* CoLi2O3 (Fddd): a learned potential, Reuss's bound at 300 K, on a structure that the potential relaxed and DFT didn't Reuss bulk modulus at 300 K from a machine-learning interatomic potential 120.5 GPa
* alpha-BeI2 (Ibam): r²SCAN+rVV10 m*_DOS,e 1.45 m0, effective electron mass m_n* in the direction of lowest mass 0.69 m0, electron effective mass in the heaviest direction 1.43 m0, interband spacing to the next-higher band at the electron band edge 0.65 eV, hole DOS mass 6.67 m0, minimum eigenvalue of the hole effective-mass tensor 1.54 m0
* Cd2Ca2Sr (P4/mbm): DFT (r2SCAN) magnetization M 0.00 μB/atom
* β-hafnium molybdate (C2/c): hybrid DFT (HSE06) calculated minimum direct band gap 4.45 eV
* Sb2S2ICl (Pmc21): HSE06+D3 calculated minimum direct band gap 2.37 eV, mass density 5.02 g cm⁻³, energy relative to competing phases 5 meV per atom
* potassium trisulfide (K2S3) (Cmc21): r²SCAN+rVV10 maximum thickness-extensional electromechanical coupling k_t² 0.6 %, largest d_33 over all crystal orientations 3.7 pC/N, maximum longitudinal piezoelectric stress coefficient 0.12 C/m2, maximum piezoelectric voltage constant g_33 61.5 mV m/N, hydrostatic piezoelectric charge coefficient 2.5 pC/N, max. piezoelectric shear coefficient d_shear 11.1 pC/N
* Sc4N2S3 (C2/m): r²SCAN+rVV10, averaged at 300 K average effective mass of holes 0.71 m0
* TlInSe2 (P63/mmc): r²SCAN+rVV10 energy relative to competing phases 23 meV per atom
* YK2SbSe4 (P2/m): r²SCAN+rVV10 cell volume per atom 28.7 A^3/atom
* PtSrSiN (P4/nmm): DFT (r2SCAN) charge-current spin polarization P_j (majority spin positive) 0.0 %
* Ga4Ni3Na8 (P-3m1): r²SCAN+rVV10 spectral bandwidth of optical hyperbolicity 0.00 eV, C* 12, CIE 1976 lightness (L*) 87, CIE a* -1, b* value 11, minimum plasma energy over polarizations 2.57 eV
* lithium tetrahydroborate (LiBH4) (P42/mnm): hybrid DFT (HSE06) calculated E_gap 6.95 eV
* thallium(I) dichromate (Tl2Cr2O7) (C2/c): r²SCAN+rVV10 mean refractive index change per unit pressure 60.99 10⁻³ per GPa, max. stress optical coefficient (SOC) 75.76 per TPa, maximum acousto-optical figure of merit n⁶p²/(ρv³) for longitudinal sound waves 304.65 10⁻¹⁵ s³/kg, largest Brillouin scattering figure of merit n⁷p²/ρv 2903 10⁻⁹ m² s/kg
* MoTaS4 (P3m1): r²SCAN+rVV10 magnetization M 0.00 μB/atom
* Nd2SbTe3 (P-4m2): r²SCAN+rVV10 formation energy from the elements -1.45 eV atom⁻¹
* zinc metasilicate (ZnSiO3) (R-3): r²SCAN+rVV10 calculated E_gap 4.18 eV
* AlBa3Sb3 (Cmce): DFT (r2SCAN) formation energy from the elements -1.14 eV atom⁻¹
* In2Ti6H (P-3m1): anisotropic Eliashberg theory in r²SCAN T_c (anisotropic Eliashberg, r2SCAN) 3.2 K
* TiOI2 (Imm2): optB86b-vdW calculated E_gap 0.20 eV
* AgLuSe2 (R3m): r²SCAN+rVV10 cell volume per atom 25.1 A^3/atom
* thallium(I) perrhenate (TlReO4) (P21): DFT (r2SCAN) cell volume per atom 19.1 A^3/atom; vs experimental value: TlReO4 (P21/c): volume = 18.22 Å³/atom (diffraction)
* wurtzite-kesterite ZnAg2SiS4, temperature: 300, bands: hse06, carriers: holes, doping: 19: strained cells' levels (r²SCAN, without spin-orbit coupling) hole deformation potential 1.9 eV
* AgH3F4 (C2/m): r²SCAN+D4 cell volume per atom 12.2 A^3/atom
* TlGeI2Cl (Cmc21): hybrid DFT (HSE06) calculated minimum direct band gap 2.90 eV